First-principles data

In2NP in P3m1 by MACE-MPA-0 (machine-learned potential) → cell volume per atom 21 Å³/atom
CdMgTe2 in R3m, No. 160 by PET-OMat-S (machine-learned potential) → cell volume per atom 35 Å³/atom
SiO2 in C2221, No. 20, under uniaxial strain of +3% in the [001] direction by BKS (force field) → cell volume per atom 15 Å³/atom [experimental value: unstrained SiO2 (C2221): volume = 15.08 Å³/atom (diffraction)]
GaAgO2 in P4/mmm, No. 123 by r²SCAN+rVV10 → cell volume per atom 13 Å³/atom [experimental value: GaAgO2 (Pna21): volume = 13.59 Å³/atom (293 K, diffraction)]
rock-salt InN in Fm-3m by MACE-MPA-0 (machine-learned potential) → cell volume per atom 13 Å³/atom [experimental value: InN (P63mc): volume = 15.39 Å³/atom (diffraction)]
Al2AsSb in P-4m2 by PET-OMAD-S+D3(BJ) (machine-learned potential) → cell volume per atom 25 Å³/atom
PbCdAg2 in F-43m, No. 216 by LAK → cell volume per atom 24 Å³/atom
MoAlN2 in P-3m1, No. 164, under 6 GPa by DFT-PBEsol → cell volume per atom 9 Å³/atom
Al5Ti3 in Pmmm, No. 47 by EAM (force field) → cell volume per atom 17 Å³/atom
CoMo2 in Fm-3m, No. 225, under 6 GPa by SevenNet-0 (machine-learned potential) → cell volume per atom 15 Å³/atom
HgMgI4 in P-4m2, No. 115, (001) biaxial strain, ε = +1.5% by optB88-vdW → cell volume per atom 41 Å³/atom
Al2AgTi in P4/mmm, No. 123, under 3 GPa by EAM (force field) (remark: doubtful: it relaxed to a cell whose proportions differ from the given one's by over 8%) → cell volume per atom 17 Å³/atom
ZrTi2N3 in Immm, +0.5% biaxial strain in the (010) plane by PET-OMat-S (machine-learned potential) → cell volume per atom 11 Å³/atom
Hg4SSe3 in P3m1, No. 156, (0001) biaxial strain, ε = -1.2% by PET-OMAD-S (machine-learned potential) → cell volume per atom 28 Å³/atom
CuAu-I ordered GaInAs2 by WC → cell volume per atom 26 Å³/atom
ZnCdSSe in P3m1, No. 156 by Stillinger-Weber (force field) → cell volume per atom 24 Å³/atom
Hg2SSe in R-3m, No. 166 by DFT-PBE → cell volume per atom 23 Å³/atom
TiZrPb2O6 in I4/m, No. 87 by DFT-PBEsol → cell volume per atom 13 Å³/atom
Ni2Co2WSi7 in R3m, No. 160, (0001) biaxial strain, ε = +0.5% by DFT-PBEsol → cell volume per atom 13 Å³/atom
PtPdRb4C4 in C2/m, No. 12 by CHGNet 0.3.0 (machine-learned potential) → cell volume per atom 27 Å³/atom
tetragonal LaOCl in P4/nmm, No. 129 by AM05 → cell volume per atom 19 Å³/atom [experimental value: volume = 19.46 Å³/atom (diffraction)]
LiNaB2O4 in I-4, No. 82, under uniaxial strain of -2.4% in the [110] direction by PET-OMat-S (machine-learned potential) → cell volume per atom 8 Å³/atom
Ti2LaKO6 in P4/mmm, No. 123, (001) biaxial strain, ε = -1.6% by PET-OMat-S (machine-learned potential) → cell volume per atom 12 Å³/atom
HfZrO4 in Pc, -1% biaxial strain in the (001) plane by PET-OMAD-S+D3(BJ) (machine-learned potential) → cell volume per atom 11 Å³/atom